Crystal & Space group & Case & expt. & Functional & Result \\
\hline
trigonal CaCu$_2$S$_2$ & P-3m1, trigonal & - & - & an optimally tuned hybrid (PBE-based) & tuned share of exact exchange at short range 25.8 %; spread of the Wannier function that it's tuned on 2.46 Å² \\
trigonal Ge$_2$Se$_3$ & P-3m1, trigonal & - & - & DFT (PBEsol) & resistivity at 300 K 42.5 μΩ cm \\
cubic Sc$_4$C$_3$ & I-43d, cubic & temperature: 300, bands: hse06, carriers: electrons, doping: 19 & - & phonons at Γ and the response to a field (r2SCAN+rVV10) & static permittivity, as AMSET was given it 51.1; polar phonon's effective energy 54 meV \\
tetragonal CuZn$_2$GaTe$_4$ & I-42m, tetragonal & - & - & AMSET without the carriers' screening of phonons (r2SCAN's bands fitted to HSE06's, with spin-orbit coupling) & share of polar phonons in the pure crystal's scattering of holes at 600 K 92 %; ratio of the best axis's peak power factor with holes at 600 K by AMSET to the worst axis's at that doping 1.1; peak power factor with holes at 600 K by AMSET along the best axis 20.0 μW/(cm K²); conductivity with 10¹⁹ holes per cm³ at 600 K by AMSET 73 S/cm; mobility with 10¹⁹ holes per cm³ at 600 K by AMSET 46 cm²/(V s) \\
BaTiO3 & Amm2 & - & size of the birefringence 0.115 (orthorhombic, single crystal, 273 K, n_a - n_b, orthorhombic axes, a polar), refractive index 2.395 (orthorhombic, at 589 nm, least principal value) & r2SCANh, of the electrons alone, at long wavelengths & birefringence 0.128; refractive index 2.227 \\
delafossite LaCuO$_2$ & R-3m, rhombohedral & - & - & hybrid DFT (HSE06) & lattice thermal conductivity in its best direction at 300 K by the Boltzmann equation in HSE06 24.25 W/(m K) \\
monoclinic Sc$_2$(SeO$_3$)$_2$(SeO$_4$) & P2$_1$/c, monoclinic & - & - & r2SCANh & net moment 0.00 μB per atom \\
half-Heusler TiNiSb & - & - & volume 16.87 Å³/atom (diffraction) & r2SCAN+rVV10 & volume 17.0 Å³ per atom \\
tetragonal UZrIr$_6$ & P4/mmm, tetragonal & - & - & DFT (r2SCAN) & volume 15.9 Å³ per atom \\
orthorhombic strontium hafnium oxide & Pnma, orthorhombic & - & - & r2SCAN+rVV10 & largest acousto-optic figure of merit for longitudinal sound 0.51 10⁻¹⁵ s³/kg; largest Brillouin figure n⁷p²/ρv 39.6 10⁻⁹ m² s/kg; change of the mean refractive index with pressure 0.53 10⁻³ per GPa; largest stress-optic coefficient 4.83 per TPa \\
AuGeTe & P213 & - & - & DFT (r2SCAN) & energy of formation -0.04 eV per atom \\
rhombohedral TlLaS$_2$ & R-3m, rhombohedral & - & - & r2SCAN+rVV10 & energy of formation -1.74 eV per atom \\